Computed values

crystal	space group	system	method	remark	volume [Å³/atom]	experimental value
L12 Rh3Zr	-	-	DFT (PBEsol)	-	14.9	volume = 14.68 Å³/atom (diffraction)
GaSBr	Pmn21	-	BEEF-vdW	-	28.6	-
Co5MnAs	P4/mmm	-	DFT (PBEsol)	doubtful	11.2	-
Sn2Ir2Cd	P-3m1	+2% biaxial strain in the (0001) plane	OFR2	-	19.6	-